First-principles data

crystal	space group	case	method	remark	calculated band gap [eV]	observed
wurtzite-kesterite SnZnAg2S4	-	(001) biaxial strain, ε = +1.5%	HISS+SOC	-	2.4	-
Ga5InP5Sb	No. 156	lattice fixed to that of InGa5As5Sb	HISS	-	0.5	-
MgLi2GeTe4	No. 82	(001) biaxial strain, ε = +2%	PBEsol	-	1.0	-
Ba3P6N8O6	P-3	-	HSE06	-	6.0	-
LiNaTeO4	No. 82	+2.4% uniaxial deformation along [110]	HSE06	-	4.8	-
Zr4MgSn	I422	-	LDA	-	0.0	-
InAl2Y6Ag3	No. 71	lattice fixed to that of Mg3Y6Al2In	HSE06	-	0.0	-
CuKCl2	No. 122	-	DD-RSH-CAM	-	5.3	-
orthorhombic IrSi	-	-	HSEsol	-	0.0	-
AlB2As3	No. 8	-	LDA	-	0.2	-
SnSrNa2I6	No. 146	-	HSE06	-	3.7	-
RhHfLiSi	No. 216	-	SCAN	-	2.0	-
Ca3S2Te	No. 164	-2.25% biaxial strain in (0001), no Poisson relaxation	r²SCAN+D4	-	1.3	-
NbGaSr2O6	No. 87	-	r2SCAN	-	3.9	band gap 3.8 eV (powder, diffuse reflectance)
hexagonal GaTe	-	+2.4% uniaxial deformation along [1-100]	r²SCAN+D3(BJ)	-	0.4	GaTe (P63/mmc): smallest direct gap 1.45 eV (film, optical transmission)
ZnCuAuBa	No. 160	-	r²SCAN+SOC	-	0.0	-
double perovskite WMnBa2O6	-	-	HSE12s	not the ground state	3.2	-
Ag4S3O3	No. 1	-	AM05	doubtful: the gap is so narrow that the bands may be crossed or inverted	0.1	-
InAgC4N4	No. 215	at 6 GPa	PBEsol	-	4.0	-
Cd2HgS2Te	P3m1	-	PBE0	-	0.9	-
Al2In4NSbAs4	No. 6	-	HSEsol	-	0.0	-
ordered TiWGe0.5Si0.5	No. 99	-	HISS	-	0.0	-
ordered Mg0.5Zn0.5O	No. 141	at 5 GPa	HSE06	-	3.9	Mg0.5Zn0.5O (alloy): band gap 4.5 eV (film)
Sr2TaNbO7	Cm	-3% biaxial strain in the (001) plane	B1WC	-	5.7	-
AlB4P3As2	No. 160	at 3 GPa	HSE06	-	0.8	-
GaAuSe2	No. 115	lattice fixed to that of AgGaSe2	HISS	-	0.4	-
ordered GaTe0.5S0.5	No. 186	(0001) biaxial strain, ε = +2.4%	DSH	-	1.7	-
In2Ga2YLa	No. 164	-	PBEsol	-	0.0	-
NaHClBr	No. 8	(100) biaxial strain, ε = -0.75%	r2SCAN	-	5.2	-
AuNi2Pt3	No. 123	at 2.5 GPa	HISS	-	0.0	-
ordered CsSr0.5Ca0.5As	No. 115	-	HSE06	-	1.9	-
CdPb2S2Se	No. 8	+3% biaxial strain in (001), no Poisson relaxation	LC-ωPBE+SOC	-	5.1	-